First-principles data

We ran HSE06@PBE on Mg2CdZnS4 in Pm, monoclinic ((010)-plane biaxial strain: +2.25%, cell clamped out of plane) and found that its computed smallest valence-to-conduction band gap at the same k-point is 2.926 eV.

We ran PBE on a sheet of TiMo2Te6 (remark: doubtful) and found that its work function Φ is 4.61 eV.

We ran PBEsol on Ag2Co2AlGaO6 in Pmm2, orthorhombic (remark: not the ground state) and found that its DOS within ~0.4 eV of EF is 0.427 states/eV per atom, its spin polarisation near the Fermi level is -89.29 % and its maximum local spin moment is 2.536 μB.

When CrFe3O6 in R3, rhombohedral is calculated with PBE+U, the mean atomic volume is 10.4 Å³/atom.

When Rh3Pb2S2 in R-3m, rhombohedral (-2% (0001) biaxial strain) is calculated with LDA, the DOS within ~0.2 eV of EF is 0.459 states/eV per atom, the E_strain is 10.30 meV atom⁻¹ and the average in-plane stress (σxx + σyy)/2 (tensile > 0) is -5.026 GPa.

When ordered Sr0.5Ca0.5Te in P4/mmm, tetragonal is calculated with PET-OMat-S (machine-learned potential), the shear modulus (VRH average) is 21.57 GPa, the Young's modulus E in the Hill approximation is 53.87 GPa, the elastic stiffness c11 is 62.92 GPa, the elastic stiffness c12 is 30.33 GPa, the elastic stiffness c13 is 13.83 GPa and the elastic stiffness c33 is 79.74 GPa.

When NbPtS4 in P2/m, monoclinic is calculated with GFN1-xTB (tight binding), the computed bandgap energy is 0.00 eV.

When LaLuAl2O6 in I-42m, tetragonal is calculated with CHGNet 0.3.0 (machine-learned potential), the lowest optical phonon frequency at Γ (imaginary shown as negative) is -134.0 1/cm.

When orthorhombic ytterbium(II) hydride (uniaxial strain ε = -2% along [100]) is calculated with PBEsol (remark: 4f levels left out), the E_strain is 0.909 meV atom⁻¹.

When delta-gallium monoselenide in P6_3mc, hexagonal (uniaxial strain ε = -0.5% along [11-20]) is calculated with r²SCAN+D3(BJ), the computed bandgap energy is 1.47 eV. As measured, GaSe (P63mc) has a band gap of 3.5 eV (film, 1 layer, 77 K, scanning tunnelling spectroscopy).

When Al6P3As2Sb in P3m1, trigonal is calculated with PBE0, the computed smallest valence-to-conduction band gap at the same k-point is 1.832 eV.

We ran r²SCAN+rVV10 on HfNbTi2Si4 in Pmmm, orthorhombic and found that its computed bandgap energy is 0.00 eV.

We ran PBE on PbSnO3 in Amm2 (-1% uniaxial strain along [001]) and found that its E_strain is 0.760 meV atom⁻¹ and its uniaxial tensile stress (negative in compression) is -1.585 GPa.

We ran rev-vdW-DF2 on Re2SSe3 in P3m1 and found that its mean atomic volume is 19.4 Å³/atom.

We ran LDA on AlB4N3As2 in Cm, monoclinic and found that its computed smallest valence-to-conduction band gap at the same k-point is 1.268 eV.

When ScInCS in P3m1, trigonal is calculated with r²SCAN+rVV10, the computed smallest valence-to-conduction band gap at the same k-point is 1.260 eV.

We ran SevenNet-l3i5 (machine-learned potential) on RbKRhF6 in F-43m (-1.5% uniaxial strain along [001]) and found that its E_strain is 0.214 meV atom⁻¹ and its uniaxial tensile stress (negative in compression) is -0.252 GPa.

We ran PBE on Re4S5Se3 in Cm and found that its DOS within ~0.4 eV of EF is 0.288 states/eV per atom.

When Sc4HfZrO10 in Amm2, orthorhombic is calculated with PBEsol, the first-shell Sc bond distance (max.) is 2.284 Å.

When Mg2ZnO3 in C2/m, monoclinic is calculated with r2SCAN, the total energy minus that of the C2/m configuration in which 50% of pairs are unlike is 3.048 meV atom⁻¹.

We ran rSCAN on a sheet of SnPtSe4 and found that its computed bandgap energy is 1.05 eV.

When anatase-type zirconium(IV) oxide is calculated with r2SCAN, the mean atomic volume is 14.4 Å³/atom. In experiments on ZrO2 (P21/c), the volume is 11.88 Å³/atom (diffraction).

We ran PBEsol on SrHfMo2P6 in Pma2, orthorhombic (+1.5% (001) biaxial strain) and found that its mean atomic volume is 17.6 Å³/atom.

We ran PBE on Co3Fe in Pm-3m, cubic and found that its DOS within ~0.2 eV of EF is 1.022 states/eV per atom, its spin polarisation near the Fermi level is -70.27 % and its maximum local spin moment is 2.679 μB.